Computed values

Formula  Symmetry  Case  Method  Remark  Result  experimental value
AlCuSTe  No. 9  neutral V_Cu, Cu-rich regime  r2SCAN  -  defect formation enthalpy ΔH_f 0.33 eV  -
P3Sr  No. 12  (011) slab  r2SCAN  -  surface formation energy 0.64 J/m^2  -
As12BiSb3Si8Zn8  No. 5  -  r2SCANh  -  formation energy from the elements -0.20 eV atom⁻¹  -
B2IrV2  No. 58  (210) slab  PBEsol  -  surface formation energy 3.47 J/m^2  -
Cu4ZrTe4  I-42m  -  r2SCAN+rVV10  -  formation energy from the elements -0.36 eV atom⁻¹  -
Au4Cu3  No. 139  (107) slab  RPBE  -  surface formation energy 0.71 J/m^2  -
Cu3Pt3S8  No. 166  (0001) slab  r2SCAN  -  vacuum work function 5.14 eV  -
Au2NaY  No. 225  without spin polarization  r2SCAN  -  G 20.4 GPa; Young's modulus E 55.9 GPa  -
NaS2Sc  No. 166  neutral V_S, S-rich regime  r2SCAN  -  defect formation enthalpy ΔH_f 4.79 eV  -
Ca3In2O6  Pmc21  Ta on In's site  r2SCAN, against HSE06's band edges  -  depth of the deepest CTL from the closest band edge 0.47 eV  -
AgSbSe  Pnma  -  r2SCAN  -  energy cost of the most favourable interchange of two atoms of different species 1.33 eV  -
wolframite-type MgWO4  P2/c  -  HSE06  -  calculated minimum direct band gap 4.95 eV  band gap = 4.95 eV (77 K, excitation threshold of thermally stimulated luminescence)
AsCl4Cs10PS8  No. 44  (110) slab  r2SCAN  perhaps lowered by a distortion  surface formation energy 0.19 J/m^2  -
Au2PdTe6  No. 162  -  optB86b-vdW  -  atomic volume 25.7 Å³/atom  -
ClF2Ho  No. 136  -  r2SCAN+rVV10  -  atomic volume 20.5 Å³/atom  -
ordered ZnTe0.5S0.5  No. 122  -  r2SCAN  -  atomic volume 23.7 Å³/atom  -
BBeZr  No. 194  (10-12) slab, slab: large  RPBE  -  RPBE ΔE_ads(*O) -2.804 eV  -
La8Hf15FeIr16  P-4m2  -  PBEsol  -  G 33 GPa; Young's modulus E 92 GPa  -
AlMgNO  No. 160  -  r2SCAN+rVV10  -  formation energy from the elements -2.25 eV atom⁻¹  -
Ca3Pd2Ga9  Immm  -  r2SCAN  -  atomic volume 18.4 Å³/atom  -
GaPtZn  No. 62  -  MS2  -  atomic volume 14.8 Å³/atom  -
Au3BaIn3  No. 59  (100) slab  r2SCAN  -  surface formation energy 0.73 J/m^2  -
LiScSeS  P3m1  -  r2SCAN+rVV10  -  atomic volume 20.8 Å³/atom  -
Bi3InS6  No. 11  -  r2SCAN+rVV10  -  calculated density 6.12 g/cc; E_coh per atom 3.37 eV atom⁻¹  -
Ag3P7Pb  No. 11  -  r2SCAN  -  atomic volume 21.0 Å³/atom  -
La2ZnPdO6  R-3  -  HSE06  -  electron Fermi-surface complexity factor calculated with the HSE06 hybrid functional 3; HSE06 conduction-band effective mass in the light-mass direction 0.92 m₀; largest principal electron effective mass (HSE06) 1.19 m₀; min[E_CB2(k) − E_CB1(k)] for k near the CBM (HSE06) 1.3 eV; assured electron complexity factor (HSE06) 3; assured electron density-of-states effective mass (HSE06) 2.27 m₀  -
H6K2O6Sn  No. 148  -  HSE06  -  formation energy from the elements -1.38 eV atom⁻¹  -
ordered CdTe0.2S0.8  No. 119  -  r2SCAN  -  G 16 GPa; Young's modulus E 44 GPa  -
GdNaS2  No. 166  -  r2SCAN  -  atomic volume 23.2 Å³/atom  volume = 23.11 Å³/atom (304 K, diffraction)
N5Ti4  No. 87  -  r2SCAN  −0.97 eV on another face  H adsorption energy (r2SCAN) -0.68 eV  -
Cr7Nb6  No. 166  -  r2SCAN  the magnetic order is undecided  net magnetization 0.02 μB/atom  -
Cl3Gd2N  No. 2  -  r2SCAN  -  incompressibility 36 GPa  -